Calculated properties

We ran PBE on Cl6K2W in Fm-3m, #225 and found that its calculated bandgap is 0.0 eV.
Experiment gives CaO6Sb2 (layered structure, P-31m) a band gap of 3.6 eV. We ran PBE on CaO6Sb2 in P4_2/mnm, #136 and found that its calculated bandgap is 0.8 eV.
We ran r2SCAN+rVV10 on Cs2F6HgZn in P4/mmm, #123 and found that its volume is 17 Å3/atom.
In experiments on Cl2Zn (phase not stated), the density is 2.9 g/cm³ (298 K) and the cohesive energy is 2.73 eV per atom (heats of formation). When Cl2Zn in Pbcn, #60 is calculated with r2SCAN, the ρ is 3.73 g/cm3, the ΔE vs. competing phases is 94 meV per atom and the cohesive energy E_c is 2.64 eV per atom.
In experiments on Ge6Mn6Zr (P6/mmm), the ordered moment is 2.06 μB (for Mn, 300 K, neutron powder diffraction). We ran r2SCAN on Ge6Mn6Zr in P6/mmm, #191 and found that its maximum on-site magnetic moment is 2.44 μB, its J_s is 0.00 T, its magnitude of the spin polarization at the Fermi level is 0.0 % and its E(lowest non-FM order) − E(FM) is -11 meV per magnetic atom.
When Lu(SeO3)F in P21/m is calculated with r2SCAN, the ρ is 5.52 g/cm3, the ΔE vs. competing phases is 4 meV per atom and the cohesive energy E_c is 5.22 eV per atom.
We ran PBE on Cu2CoSnS4 in I-42m and found that its maximum on-site magnetic moment is 1.95 μB, its J_s is 0.00 T, its magnitude of the spin polarization at the Fermi level is 0.0 % and its E(lowest non-FM order) − E(FM) is -49 meV per magnetic atom.
When CuNaO6V2 in C2/c, #15 is calculated with r2SCAN, the volume is 13 Å3/atom.